Formula	Space group	System	Functional	Mean atomic volume [Å^3/atom]	measured
MgCrO4 (magnesium chromate(VI))	I41/amd, no. 141	-	MACE-MPA-0 (machine-learned potential)	12.0	MgCrO4 (Cmcm): volume 11.78 Å³/atom (diffraction)
Pb3C5	Cm, no. 8	-	rev-vdW-DF2	18.7	-
Ni3CoSi4	Pmc21, no. 26	+0.8% biaxial strain in the (001) plane	GGA-PBEsol	11.9	-
Hg3S2Se	P31m	-	GGA-PBEsol	26.7	-
FeTeSe	Pmn21, no. 31	+0.75% uniaxial strain along [010]	PET-OMat-S (machine-learned potential)	19.0	-
ZrSi7C8	P3m1, no. 156	-	MACE-MPA-0 (machine-learned potential)	11.2	-
Ti2BaSrO6	P4/mmm, no. 123	-	MACE-MPA-0 (machine-learned potential)	12.7	-
wurtzite indium monophosphide	P63mc, no. 186	-	GGA-PBE	26.4	InP (F-43m): volume 25.41 Å³/atom (diffraction)
HfTe2 (hafnium(IV) telluride)	P-3m1, no. 164	-	PBE+D3(BJ)	28.5	-
Nb6AsP5	Cm, no. 8	+2% uniaxial strain along [001]	GGA-PBE	16.4	-
La4Y2O9	C2/m	+3% biaxial strain in the (001) plane	MACE-MPA-0 (machine-learned potential)	16.0	-
Ag3InO2	Cmme, no. 67	at 6 GPa	PET-OMat-S (machine-learned potential)	16.7	-
PdCo3Ge4	Pm, no. 6	-	GGA-PBEsol	13.5	-
LaRu4P12	Im-3	+1% uniaxial strain along [001]	PET-MAD-S 1.6 (machine-learned potential)	15.7	-
cubic perovskite cesium cadmium trichloride	-	-	RPBE	32.5	volume 28.12 Å³/atom (diffraction)
Ba2H3NSe6	P-62m, no. 189	-	GGA-PBEsol	23.3	-
NiPdCoMn	Pmm2, no. 25	+0.75% biaxial strain in the (100) plane	GGA-PBEsol	12.3	-
GaInPSb	P3m1, no. 156	-	GGA-PBE	28.2	-
L10 titanium monoaluminide	-	+1% uniaxial strain along [100]	EAM (force field)	16.8	-
ScN (scandium(III) nitride)	P63/mmc, no. 194	started as NiAs type	GGA-PBEsol	11.6	ScN (Fm-3m): volume 10.94 Å³/atom (diffraction)
Ni3Er2Si5	Ibam, no. 72	-	GGA-PBE	14.8	-
columbite-type tin(IV) oxide	-	-1% biaxial strain in the (010) plane	rigid-ion Morse (force field)	11.7	unstrained SnO2 (P42/mnm): volume 11.92 Å³/atom (diffraction)
Cd5SeTe4	I-4	-	GGA-PBE	35.4	-
HfWO5	Pmn21	-1% biaxial strain in the (010) plane	GGA-PBE	14.3	-